Task: estimate the MACE-MPA-0 (machine-learned potential) result for TaRhCoAl (P4mm).
Answer: E_form -0.61 eV atom⁻¹

Task: estimate the PBEsol result for Mg3BiAs (C2/m).
Answer: E_form -0.39 eV atom⁻¹

Task: estimate the PBEsol result for PdPtSn2 (P-3m1).
Answer: E_form -0.58 eV atom⁻¹

Task: estimate the PBE result for Zr3MoN4 (P-6m2).
Answer: E_form -1.26 eV atom⁻¹

Q: What does TPSS give for Sr2PdS3 (Immm)?
A: The E_form is -1.51 eV atom⁻¹.

Task: estimate the PBE result for ZrSiC2 (R3m).
Answer: E_form 0.00 eV atom⁻¹

Task: estimate the PBE result for Sc2TiB6 (R-3m).
Answer: E_form -0.90 eV atom⁻¹

Task: estimate the PBEsol result for GaAl2PN4 (I-42m).
Answer: E_form -0.63 eV atom⁻¹

Q: What does LDA give for LiNi2Si (Fm-3m) (remark: doubtful: it includes the strain energy of another functional's geometry)?
A: The E_form is -0.55 eV atom⁻¹.

Q: What does LDA give for LaZn5 (P6/mmm)?
A: The E_form is -0.31 eV atom⁻¹.
Experiment gives it a formation enthalpy of -188.4 kJ/mol (powder, 298 K, solution calorimetry in liquid tin).

Q: What does PBEsol give for beta-beryllium oxide?
A: The E_form is -2.83 eV atom⁻¹.
Experimentally, BeO (P63mc) has a formation enthalpy of -609.4 kJ/mol (298 K).

Task: estimate the PET-MAD-S 1.6 (machine-learned potential) result for Al4AsSb3 (P-4m2).
Answer: E_form -0.33 eV atom⁻¹

Q: What does LAK give for Ti2In (I4/mmm) (remark: doubtful: it includes the strain energy of another functional's geometry)?
A: The E_form is -0.11 eV atom⁻¹.

Q: What does RPBE give for Hf2NbCN2 (P-3m1) (remark: doubtful: it includes the strain energy of another functional's geometry)?
A: The E_form is -1.26 eV atom⁻¹.

Q: What does PBEsol give for TaMo2 (P-3m1)?
A: The E_form is -0.11 eV atom⁻¹.

Q: What does r²SCAN give for InScN2 (P3m1)?
A: The E_form is -0.99 eV atom⁻¹.

Q: What does PBE give for Al3PSb2 (P3m1)?
A: The E_form is -0.25 eV atom⁻¹.

Task: estimate the r²SCAN result for BeAl2C2 (P-3m1).
Answer: E_form 0.12 eV atom⁻¹

Task: estimate the PBE result for Ta3VC4 (Cmmm).
Answer: E_form -0.58 eV atom⁻¹

Q: What does r²SCAN give for HfZrCN (P4/mmm)?
A: The E_form is -1.55 eV atom⁻¹.

Q: What does PBEsol give for WMoN (R3m)?
A: The E_form is -0.30 eV atom⁻¹.

Task: estimate the LDA result for LaYRu4Si4 (Cmmm).
Answer: E_form -0.91 eV atom⁻¹

Q: What does PET-OMAD-S (machine-learned potential) give for TlLi2Sb (Fm-3m)?
A: The E_form is -0.43 eV atom⁻¹.

Task: estimate the LDA result for YLuCo6B4 (P6/mmm).
Answer: E_form -0.62 eV atom⁻¹

Task: estimate the MACE-MPA-0 (machine-learned potential) result for NbMo (P4/nmm) (4/4 SL).
Answer: E_form -0.05 eV atom⁻¹

Task: estimate the PBEsol result for nickeline (NiAs) (P63/mmc).
Answer: E_form -0.33 eV atom⁻¹
Experiment gives NiAs (P63/mmc) a formation enthalpy of -72 kJ/mol (hexagonal, 298 K).

Task: estimate the PBEsol result for Ta2Be (I4/mcm).
Answer: E_form -0.15 eV atom⁻¹

Q: What does MACE-MPA-0 (machine-learned potential) give for TiCoCu2 (P4mm)?
A: The E_form is -0.13 eV atom⁻¹.

Task: estimate the PBE result for SrMoSe4 (I41/a) (remark: doubtful: it includes the strain energy of another functional's geometry).
Answer: E_form -0.82 eV atom⁻¹

Task: estimate the PET-OMAD-S (machine-learned potential) result for A15 Mo3Al (Pm-3n).
Answer: E_form -0.24 eV atom⁻¹

Task: estimate the PBE result for NaNSe3 (R-3c) (remark: doubtful: it includes the strain energy of another functional's geometry).
Answer: E_form 0.22 eV atom⁻¹

Task: estimate the PBE result for Zr3TiN4 (Cmmm).
Answer: E_form -1.71 eV atom⁻¹